LDA predicts that antimony trisulfide in Pnma has an atomic volume of 23 A^3/atom. When Sb2S3 (Pnma) is measured, the volume is 24.41 Å³/atom (diffraction).

GGA-PBE predicts that Co2HfSi2 in I4/mmm has an atomic volume of 13 A^3/atom.

MACE-MPA-0 (machine-learned potential) predicts that altaite (lead telluride) has an atomic volume of 35 A^3/atom. Experimentally, it has a volume of 33.61 Å³/atom (298 K, diffraction).

GGA-PBEsol predicts that tin disulfide in I-42d has an atomic volume of 27 A^3/atom.

GGA-PBE gives ZnCdSe2 in P-4m2 an atomic volume of 27 A^3/atom.

PET-OMAD-S (machine-learned potential) gives YCu in Pm-3m an atomic volume of 20 A^3/atom.

LAK gives Ca3SiN in Pm-3m an atomic volume of 22 A^3/atom.

GGA-PBEsol gives TiGeSi in Fdd2 an atomic volume of 15 A^3/atom.